With r2SCAN+rVV10, we obtain for FeC6O2N6H8 (C2/m) a volume per atom of 10.5 Å3/atom.
With r²SCAN, we obtain for RbFeZrS3 (Cmcm) a volume per atom of 23.0 Å3/atom.
Calculations on CrLiS$_{4}$U (Imma, No. 74) with r²SCAN yield a volume per atom of 21.6 Å3/atom.
Calculations on Ag$_{2}$CuF$_{7}$Fe (C2/c, No. 15) with r2SCAN+U yield a volume per atom of 13.3 Å3/atom.
Calculations on FeMn$_{3}$Ti$_{4}$ (P4/mmm, No. 123) with r²SCAN yield a volume per atom of 13.6 Å3/atom.
With r2SCAN+U, we obtain for Br$_{8}$Ca$_{2}$PuTl (P2/m, No. 10) a volume per atom of 35.8 Å3/atom.
With r²SCAN, we obtain for TiW (Cmmm, No. 65) a volume per atom of 16.0 Å3/atom.
With r2SCAN+rVV10, we obtain for AuLa$_{4}$PTe$_{2}$ (P2/m, No. 10) a volume per atom of 31.2 Å3/atom.
With r2SCAN+rVV10, we obtain for CdIn$_{4}$Sb$_{4}$Se (R3m, No. 160) a volume per atom of 33.5 Å3/atom.
Calculations on AgAuLaY (F$\bar{4}$3m, No. 216) with r²SCAN yield a volume per atom of 25.4 Å3/atom.
With r²SCAN, we obtain for Zr5TiN6 (C2/m) a volume per atom of 11.7 Å3/atom.
Calculations on Nb2MoMn (Fm-3m) with r²SCAN yield a volume per atom of 15.7 Å3/atom.
Calculations on CuGe$_{12}$P$_{3}$Si$_{16}$ (P1, No. 1) with r²SCAN yield a volume per atom of 20.7 Å3/atom.
With r2SCAN+rVV10, we obtain for C$_{18}$H$_{22}$N$_{8}$O$_{2}$S$_{2}$ (P$\bar{1}$, No. 2) a volume per atom of 9.1 Å3/atom.
With r²SCAN, we obtain for Ge$_{3}$Zr (Cmcm, No. 63) a volume per atom of 18.4 Å3/atom.
Calculations on AsFeTi (Pnma, No. 62) with r²SCAN yield a volume per atom of 14.1 Å3/atom.
Calculations on Al$_{4}$BaSr (Imm2, No. 44) with r²SCAN yield a volume per atom of 26.3 Å3/atom.
With r²SCAN, we obtain for VAsO4 (Pnna) a volume per atom of 11.9 Å3/atom.
Calculations on AuCu$_{6}$Sn (P$\bar{6}$m2, No. 187) with r²SCAN yield a volume per atom of 13.5 Å3/atom.
Calculations on Mg$_{2}$Rh (P$\bar{6}$2m, No. 189) with r²SCAN yield a volume per atom of 16.8 Å3/atom.
Calculations on Pd$_{2}$Pt (P$\bar{3}$m1, No. 164) with r²SCAN yield a volume per atom of 15.1 Å3/atom.
Calculations on O$_{12}$Rb$_{2}$RhTe$_{3}$ (R$\bar{3}$m, No. 166) with r²SCAN yield a volume per atom of 14.4 Å3/atom.
With r²SCAN, we obtain for PrCo2Ga8 (Pbam) a volume per atom of 16.1 Å3/atom.
Calculations on PtSZr$_{3}$ (Cmcm, No. 63) with r²SCAN yield a volume per atom of 19.8 Å3/atom.
With r²SCAN, we obtain for FeIr$_{3}$Sc$_{4}$ (I4/mmm, No. 139) a volume per atom of 16.6 Å3/atom.
Calculations on TlCrP2O7 (P21/c) with r2SCAN+U yield a volume per atom of 13.3 Å3/atom. When it is measured, the volume is 13.25 Å³/atom (diffraction).
Calculations on Ag$_{2}$CuF$_{6}$Ga (P2$_{1}$/c, No. 14) with r²SCAN yield a volume per atom of 12.7 Å3/atom.
Calculations on GdK$_{3}$Nb$_{2}$O$_{8}$ (P$\bar{3}$m1, No. 164) with r²SCAN yield a volume per atom of 17.8 Å3/atom.
Calculations on Y13Ag2 (P-1) with r²SCAN yield a volume per atom of 30.7 Å3/atom.
With r2SCAN+rVV10, we obtain for (NH$_{4}$)$_{2}$CuBr$_{4}$·2H$_{2}$O (P4$_{2}$/mnm, No. 136) a volume per atom of 12.0 Å3/atom. When it is measured, the volume is 12.20 Å³/atom (diffraction).
With r²SCAN, we obtain for Ca$_{3}$Ni$_{8}$Sn (R3m, No. 160) a volume per atom of 14.6 Å3/atom.
Calculations on ScPaS4 (C2/m) with r2SCAN+rVV10 yield a volume per atom of 25.1 Å3/atom.